DFT results

orthorhombic Zn₂AlNSe₂ (space group No. 36) | WC (remark: doubtful: it includes the strain energy of another functional's geometry) | formation energy: -0.73 eV per atom
β-CoGa, +1.2% [001] uniaxial strain | LDA | volume: 11.2 Å³ per atom [lab value: unstrained CoGa (Pm-3m): volume 11.98 Å³/atom (diffraction)]
LiLa2TaO6 (space group P21/c) | r2SCAN+SOC | calculated smallest direct gap: 4.520 eV
tetragonal WPt₄Cu₃ (space group No. 139) | r2SCAN | formation energy: -0.20 eV per atom
orthorhombic Pb₄GaTaO₈ (space group No. 65), under 2 GPa | GAM | hole mass (harmonic mean over directions): 0.544 m_e
chalcopyrite CdSnAs2 (space group I-42d), +3% biaxial strain in the (001) plane, other dimensions held | PBEsol | energy relative to the unstrained cell: 16.91 meV/atom | mean in-plane stress, positive in tension: 3.131 GPa
rhombohedral ordered Cd₀.₆Zn₀.₄Se₀.₆Te₀.₄ (space group No. 160) | r2SCAN | lattice constant a: 4.008 Å | lattice constant c: 50.16 Å | density: 6.854 g/cm³ | mean distance to the nearest neighbour: 2.819 Å | shortest distance from Cd to its first shell of neighbours: 2.828 Å | longest distance from Cd to its first shell of neighbours: 3.002 Å
cubic TaIrCu₄ (space group No. 216) | AM05 | formation energy: -0.16 eV per atom
tetragonal Ti₂CrAg (space group No. 123) | r2SCAN | formation energy: 0.05 eV per atom
Pb2Zr3O8 (space group C2/m), +0.5% biaxial strain in the (010) plane | HSE06 | lattice constant a: 12.66 Å | lattice constant b: 6.441 Å | lattice constant c: 5.570 Å | density: 6.357 g/cm³ | mean distance to the nearest neighbour: 2.123 Å | shortest distance from O to its first shell of neighbours: 2.065 Å
Y3PdNiCuSi3 (space group P-6), -2.4% biaxial strain in the (0001) plane | PBEsol | volume: 16.8 Å³ per atom
trigonal Fe₆CN₂ (space group No. 162), under 5 GPa | PBEsol+DMFT | largest lasting moment of a d shell in the paramagnet: 0.909 μB | largest instantaneous moment of a d shell: 1.994 μB | mass enhancement of the quasiparticles: 2.316
orthorhombic Fe₄Pd₃Pt₂ (space group No. 44) | r2SCAN | formation energy: -0.18 eV per atom
tetragonal AgHg₂GaTe₄ (space group No. 121) | HSE06 | calculated band gap: 0.55 eV
tetragonal Hg₂ZnSTe₂ (space group No. 119) | PBEsol | lattice constant a: 4.364 Å | lattice constant c: 18.41 Å | density: 7.137 g/cm³ | mean distance to the nearest neighbour: 2.609 Å
orthorhombic NiPd₄In (space group No. 65) | PBEsol+SOC | density of states within about 0.2 eV of the Fermi level: 0.951 states/eV per atom | largest spin moment on one atom: 0.465 μB | largest orbital moment on one atom, in size: 0.043 μB
rhombohedral Au₆Al (space group No. 148), under 20 GPa | PBEsol | calculated band gap: 0.00 eV
tetragonal Co₅Ni₃ (space group No. 119) | MACE-MPA-0 (machine-learned potential) | bulk modulus: 220 GPa
triclinic Ag₃Ga₂InSeS₅ (space group No. 1) | r2SCAN | mean electron effective mass: 0.15 electron masses
demicheleite-(Br) (BiSBr) (space group Pnma), +3.6% biaxial strain in the (010) plane | rev-vdW-DF2 | volume: 28.9 Å³ per atom [lab value: unstrained BiSBr (Pnma): volume 26.00 Å³/atom (diffraction)]
orthorhombic HfBr₂I₂ (space group No. 65) | HSE06+D3(BJ) | calculated smallest direct gap: 1.996 eV
Nb3MoRu2 (space group P4/mmm) | SevenNet-0 (machine-learned potential) (remark: without LO-TO splitting) | highest zone-center phonon frequency: 172 cm⁻¹
GaAl3P2Sb2 (space group Amm2), -3% uniaxial strain along [001] | r2SCAN+D3(BJ) | mean electron effective mass: 0.21 electron masses
Ba2FeF6 (space group I4/mmm) | HSE06 | calculated band gap: 3.82 eV